- Ga₃ScN₄ [P6̄m2, no. 187]: PBE density ρ 5.373 g/cm3, mean nearest-neighbour distance 2.010 Å, lattice parameter a 3.481 Å, c-axis lattice parameter 9.135 Å, average distance from the Sc site to its 3 nearest neighbors 2.010 Å
- Ge₂Ga₂S₅ [P3̄m1, no. 164]: rev-vdW-DF2 density ρ 4.260 g/cm3, mean nearest-neighbour distance 2.524 Å, lattice parameter a 3.659 Å, c-axis lattice parameter 14.96 Å, mean first-shell distance ⟨R⟩ for the S site 2.598 Å
- magnesium zirconate [P4mm, no. 99]: LDA density ρ 4.025 g/cm3, c-axis lattice parameter 4.383 Å
- Al₂TeSe [P6₃mc, no. 186]: r²SCAN+D3(BJ) density ρ 3.861 g/cm3, mean nearest-neighbour distance 2.544 Å, lattice parameter a 3.912 Å, c-axis lattice parameter 16.91 Å, average distance from the Al site to its 4 nearest neighbors 2.560 Å
- MnSbSe2I [C2/m], spins alternating (001) planes: r2SCAN density ρ 5.508 g/cm3, mean nearest-neighbour distance 2.691 Å
- CaPb3 [Pm-3m]: PBEsol density ρ 9.538 g/cm3, mean nearest-neighbour distance 3.441 Å, lattice parameter a 4.866 Å, average distance from the Ca site to its 12 nearest neighbors 3.441 Å [measured: a = 4.901 Å (Cu3Au type, at 75.2 at.% Pb)]
- SnPb₂GeF₈ [P4mm, no. 99]: r²SCAN+rVV10 density ρ 6.969 g/cm3, mean nearest-neighbour distance 2.224 Å, lattice parameter a 4.200 Å, c-axis lattice parameter 10.23 Å, average distance from the Pb site to its 13 nearest neighbors 2.809 Å
- PdMn₃ [Pm3̄m, no. 221]: PBEsol (remark: not the ground state) density ρ 9.846 g/cm3, mean nearest-neighbour distance 2.529 Å, lattice parameter a 3.576 Å, average distance from the Mn site to its 12 nearest neighbors 2.529 Å
- cubic Ba2BiTaO6 [Fm-3m], +0.5% biaxial strain in the (110) plane: PBEsol density ρ 7.932 g/cm3, mean nearest-neighbour distance 2.228 Å, smallest first-neighbour distance of bismuth 2.309 Å, largest Bi–ligand distance in the first coordination shell 2.323 Å, strain perpendicular to the (110) plane -0.478 %
- BiSbSe₂Te [R3m, no. 160]: PBE+D3(BJ) density ρ 7.087 g/cm3, mean nearest-neighbour distance 2.946 Å, lattice parameter a 4.169 Å, c-axis lattice parameter 28.79 Å, average distance from the Bi site to its 6 nearest neighbors 2.962 Å [measured: a = 4.16, c = 29.41 Å (powder XRD of crushed crystals)]
- SiO2 [P6222]: PBE density ρ 2.371 g/cm3, mean nearest-neighbour distance 1.623 Å, lattice parameter a 5.107 Å, c-axis lattice parameter 5.588 Å, shortest Si nearest-neighbor distance 1.623 Å [measured: density = 2.533 g/cm³ (high quartz (hexagonal, called α in source), high-temperature form), a = 5.038, c = 5.46 Å (high-quartz)]
- B5AlP4As2 [Cm]: PBEsol density ρ 3.624 g/cm3, mean nearest-neighbour distance 2.012 Å, lattice parameter a 5.845 Å, lattice constant b 10.12 Å, c-axis lattice parameter 5.824 Å, lattice angle β of the conventional cell 109.2 deg
- Ca₂RbCsCl₆ [P4/mmm, no. 123]: PBEsol density ρ 2.791 g/cm3, mean nearest-neighbour distance 2.886 Å, lattice parameter a 5.338 Å, c-axis lattice parameter 10.68 Å, average distance from the Ca site to its 6 nearest neighbors 2.669 Å
- TiSnMn₂O₆ [R3, no. 146]: PBE density ρ 5.285 g/cm3, mean nearest-neighbour distance 2.009 Å, lattice parameter a 5.290 Å, c-axis lattice parameter 14.49 Å, average distance from the Sn site to its 6 nearest neighbors 2.101 Å
- SnWS₃Te [P3m1, no. 156]: PBE+D3(BJ) density ρ 6.928 g/cm3, mean nearest-neighbour distance 2.560 Å, lattice parameter a 3.453 Å, c-axis lattice parameter 12.22 Å, average distance from the Sn site to its 6 nearest neighbors 2.577 Å
- HfTi2TaO8 [Imm2]: r2SCAN density ρ 7.085 g/cm3, mean nearest-neighbour distance 1.982 Å, lattice parameter a 6.629 Å, lattice constant b 6.704 Å, c-axis lattice parameter 6.151 Å, average distance from the Ta site to its 6 nearest neighbors 1.993 Å
- diamond-cubic Ge [Fd-3m]: PBE density ρ 5.050 g/cm3, mean nearest-neighbour distance 2.494 Å, lattice parameter a 5.760 Å, average distance from the Ge site to its 4 nearest neighbors 2.494 Å [measured: density = 5.33 g/cm³ (300 K, intrinsic), a = 5.658 Å (diamond, table headed low temperature)]
- 2H delafossite copper gallium oxide: PBE density ρ 6.000 g/cm3, mean nearest-neighbour distance 1.910 Å, lattice parameter a 3.022 Å, c-axis lattice parameter 11.57 Å, average distance from the Ga site to its 6 nearest neighbors 2.021 Å [measured: CuGaO2 (R-3m): density = 6.034 g/cm³ (X-ray)]
- cubic SrTiO3 [Pm-3m], -3% uniaxial strain along [001]: PBEsol density ρ 5.236 g/cm3, mean nearest-neighbour distance 2.085 Å, smallest first-neighbour distance of strontium 2.724 Å, largest Sr–ligand distance in the first coordination shell 2.775 Å, average lateral strain 0.728 % [measured: unstrained SrTiO3 (isometric, Pm-3m): density = 5.13 g/cm³ (single crystal)]
- Re2SSe3 [P-3m1]: PBE+D3(BJ) density ρ 9.657 g/cm3, mean nearest-neighbour distance 2.484 Å, lattice parameter a 3.171 Å, c-axis lattice parameter 25.33 Å, average distance from the Re site to its 6 nearest neighbors 2.504 Å
- B2 TiCu [Pm-3m]: PBEsol density ρ 6.578 g/cm3, mean nearest-neighbour distance 2.634 Å, lattice parameter a 3.041 Å, shortest Cu nearest-neighbor distance 2.634 Å [measured: TiCu (amorphous): density = 6.25 g/cm³]
- spinel MgGa2O4 [Fd-3m], -2% biaxial strain in the (001) plane: PBEsol density ρ 5.253 g/cm3, mean nearest-neighbour distance 1.966 Å, smallest first-neighbour distance of oxygen 1.960 Å, largest O–ligand distance in the first coordination shell 2.022 Å, strain perpendicular to the (001) plane 2.450 % [measured: unstrained MgGa2O4 (spinel, Fd-3m): density = 5.298 g/cm³ (X-ray density)]
- SnAuAgMg [F4̄3m, no. 216]: PBEsol density ρ 9.800 g/cm3, mean nearest-neighbour distance 2.910 Å, lattice parameter a 6.721 Å, average distance from the Au site to its 8 nearest neighbors 2.910 Å
- MgTe [Fm-3m], +1.5% biaxial strain in the (001) plane: PBEsol density ρ 4.790 g/cm3, mean nearest-neighbour distance 2.931 Å, smallest first-neighbour distance of tellurium 2.931 Å, largest Te–ligand distance in the first coordination shell 2.997 Å, strain perpendicular to the (001) plane -0.743 % [measured: unstrained MgTe (wurtzite, P63mc): density = 3.86 g/cm³ (calculated (X-ray) density)]